Calculated properties

formula; space group; system; functional; remark; result; measured
double perovskite Ba₂MgMoO₆; -; -; DFT-HSE06; -; calculated band gap 3.45 eV; band gap 2.7 eV (powder, diffuse reflectance)
As₂La₂Y; No. 166; -; DFT-r2SCAN; -; formation energy -1.41 eV per atom; -
Mg3RhSn; Cmcm; -; DFT-r2SCAN; -; volume 19.5 Å³ per atom; -
B₄HfNb; No. 71; -; r2SCAN+rVV10; -; magnetic moment 0.00 μB per atom; -
Cs4HfSe4; I-42m; -; r2SCAN+rVV10; -; calculated least direct gap 3.10 eV; -
Ag₃Au₂Mg; No. 155; (11-20)-oriented surface; DFT-r2SCAN; -; surface energy 0.96 J/m²; -
AuHf₁₂O₃₂Sn₃; No. 1; -; DFT-r2SCAN; the magnetic order is undecided; "largest atomic moment 0.37 μB; magnetisation 0.02 T; lead of parallel spins over the best other order 0.0 meV per magnetic atom"; -
Ag16Al16Te7Se24S; C2; -; HSEsol; -; "calculated band gap with spin-orbit coupling 2.05 eV; density 5.16 g/cm³; energy above competing phases 16 meV/atom"; -